Computed values

Q: What does r2SCAN+D4 give for LiSc(CN2)2 (C2/m)?
A: The calculated bandgap energy is 2.73 eV.

Task: estimate the r2SCAN+rVV10 result for Na4Si5O12 (Ima2).
Answer: ρ_calc 2.50 g/cm3, formation energy ΔE_cp relative to the most competing phases 11 meV per atom and E_coh 5.78 eV per atom

Q: What does r2SCAN+rVV10 give for K2ZnTe2 (Ibam)?
A: The mean atomic volume is 34.7 Å³/atom.

Task: estimate the HSE06 result for Si2H2S (Cmcm).
Answer: calculated bandgap energy 1.93 eV

Q: What does time-dependent LDA give for OsB (I41md)?
A: The energy loss at the strongest EEL peak by time-dependent density functional theory is 29.6 eV.

Task: estimate the r²SCAN result for Ba2BiNbO6 (R-3) (remark: without LO-TO splitting).
Answer: highest phonon wavenumber at q = 0 (without LO–TO splitting) 753 cm-1

Task: estimate the r²SCAN result for Er2Th3Mg3 (Im-3m).
Answer: ρ_calc 7.78 g/cm3 and Fermi-level density of states 1.032 per eV per atom

Q: What does HSE06 give for delafossite CuScO2 (R-3m)?
A: The net magnetic moment μ is 0.00 μB per atom.

Q: What does r2SCAN+rVV10 give for SrThBr6 (Pmma)?
A: The formation energy from the elements is -2.11 eV per atom.

Task: estimate the r²SCAN result for K2Ca(CO3)2 (P-3m1).
Answer: ρ_calc 2.43 g/cm3, formation energy ΔE_cp relative to the most competing phases 30 meV per atom and E_coh 5.42 eV per atom
In experiments on K2Ca(CO3)2 (fairchildite, P63/mmc), the density is 2.446 g/cm³.

Task: estimate the r²SCAN result for Na3SrNiGe (P-3m1).
Answer: mean atomic volume 33.2 Å³/atom

Q: What does r2SCAN with independent particles and HSE06's gap, at long wavelengths give for Li3Cu3Nb2S8 (I213)?
A: The static birefringence Δn (IPA) is 0.000.

Task: estimate the r2SCAN with independent particles and HSE06's gap, at long wavelengths result for antifluorite potassium oxide.
Answer: static birefringence Δn (IPA) 0.000 and static refractive index in the independent-particle approximation 1.69

Task: estimate the GGA-PBEsol result for 1T-titanium diselenide.
Answer: calculated bandgap energy 0.00 eV
Measurements on it find a band gap of 0.08 eV (1T, normal state (1x1x1), 300 K, ARPES).

Task: estimate the r2SCAN+rVV10 result for NaZr2Pt3Sb3 (Imm2).
Answer: mean atomic volume 21.6 Å³/atom

Task: estimate the r2SCAN+rVV10 result for SiNI (Pca21).
Answer: maximum zone-center phonon frequency without the nonanalytic correction 929 cm-1, phonon frequency ω of the strongest Raman-active mode with 120 < ω < 400 cm⁻¹ 141 cm-1, Raman scattering efficiency of the strongest peak in the 120–400 cm⁻¹ range 976.8 10⁻⁹ per cm and steradian, combined scattering efficiency of all Raman peaks from 120 to 400 cm⁻¹ (longitudinal optical phonons omitted) 1079.8 10⁻⁹ per cm and steradian and Raman area ratio A_peak/A_total (strongest peak within 120–400 cm⁻¹ over full spectrum) 77 %